Simulation summary

Compound  Space group  Theory  Remark  Result  experimental value
Dy<sub>2</sub>Pd<sub>2</sub>O<sub>7</sub>  Fd-3m  hybrid DFT (HSE06)  4f levels left out  theoretical direct band gap 2.94 eV  -
TlBi<sub>4</sub>In<sub>6</sub>SbS<sub>18</sub>  Pm  HSE06+D3  -  theoretical direct band gap 1.87 eV; density 5.88 g/cc; decomposition energy (negative if stable) 33 meV/atom  -
PtHf<sub>7</sub>V<sub>8</sub>W<sub>4</sub>O<sub>48</sub>  P1  hybrid DFT (HSE06)  -  theoretical direct band gap 3.77 eV  -
BaSiP2  I-42d  hybrid DFT (HSE06)  -  theoretical direct band gap 1.41 eV; theoretical electronic band gap E<sub>g</sub> with SOC included 1.41 eV  -
Ag<sub>2</sub>MoO<sub>5</sub>  P-1  r2SCAN+U  -  theoretical direct band gap 0.39 eV  -
CsZn2AlTe4  C2221  HSEsol  -  theoretical direct band gap 2.12 eV; theoretical electronic band gap E<sub>g</sub> with SOC included 1.91 eV; density 5.21 g/cc; decomposition energy (negative if stable) 52 meV/atom  -
MgGeP<sub>2</sub> (magnesium germanium diphosphide)  Pna2<sub>1</sub>  hybrid DFT (HSE06)  -  theoretical direct band gap 2.37 eV  MgGeP2 (sphalerite, F-43m): band gap = 2.0 eV
MgBeSiB<sub>5</sub>  P2<sub>1</sub>/c  DFT (r2SCAN)  -  theoretical direct band gap 1.73 eV  -
La<sub>2</sub>W<sub>2</sub>O<sub>9</sub>  P-1  hybrid DFT (HSE06)  -  theoretical direct band gap 4.51 eV  -
CaSnF6  R-3  DFT (r2SCAN)  -  theoretical direct band gap 6.68 eV  -
AuGaS<sub>2</sub>  Ibam  HSE06+D3  -  theoretical direct band gap 1.32 eV; theoretical electronic band gap E<sub>g</sub> with SOC included 1.20 eV; density 6.64 g/cc; decomposition energy (negative if stable) -9 meV/atom  -
MgZn5O6  Pmn21  hybrid DFT (HSE06)  -  theoretical direct band gap 2.92 eV; density 4.96 g/cc; decomposition energy (negative if stable) 36 meV/atom  -
Al2Te2Se  C2221  hybrid DFT (HSE06)  -  theoretical direct band gap 2.48 eV; theoretical electronic band gap E<sub>g</sub> with SOC included 2.31 eV  -
LuWO<sub>5</sub>  C2/c  hybrid DFT (HSE06)  -  theoretical direct band gap 3.15 eV; density 5.35 g/cc; decomposition energy (negative if stable) 232 meV/atom  -
m-lanthanum orthoniobate  -  hybrid DFT (HSE06)  -  theoretical direct band gap 5.44 eV; theoretical electronic band gap E<sub>g</sub> with SOC included 5.37 eV  optical gap = 4.35 eV (from a fit that allows for excitons, at an unstated temperature, by diffuse reflectance, on a powder)
Mg<sub>10</sub>Ni<sub>3</sub>O<sub>16</sub>  Cm  hybrid DFT (HSE06)  -  theoretical direct band gap 2.06 eV; density 3.93 g/cc; decomposition energy (negative if stable) 106 meV/atom  -
KThMg<sub>2</sub>P<sub>2</sub>N  P4/nmm  hybrid DFT (HSE06)  -  theoretical direct band gap 2.10 eV  -
α-hafnium molybdate  -  hybrid DFT (HSE06)  -  theoretical direct band gap 4.79 eV; theoretical electronic band gap E<sub>g</sub> with SOC included 4.66 eV  -
Na<sub>2</sub>SiB<sub>3</sub>  R-3m  hybrid DFT (HSE06)  -  theoretical direct band gap 1.73 eV  -
cubic sodium wolframate  -  hybrid DFT (HSE06)  -  theoretical direct band gap 6.75 eV  -
Ca<sub>2</sub>PbF<sub>6</sub>  P-3m1  hybrid DFT (HSE06)  -  theoretical direct band gap 6.31 eV  -
VO<sub>2</sub>(IO<sub>3</sub>)  Pc  r2SCAN+D4  -  theoretical direct band gap 2.66 eV  -
LiV<sub>6</sub>O<sub>7</sub>  R-3  hybrid DFT (HSE06)  -  theoretical direct band gap 1.31 eV; density 5.25 g/cc; decomposition energy (negative if stable) 14 meV/atom  -
Hg<sub>4</sub>Cd<sub>5</sub>ZnTe<sub>2</sub>S<sub>8</sub>  C2  hybrid DFT (HSE06)  -  theoretical direct band gap 0.95 eV  -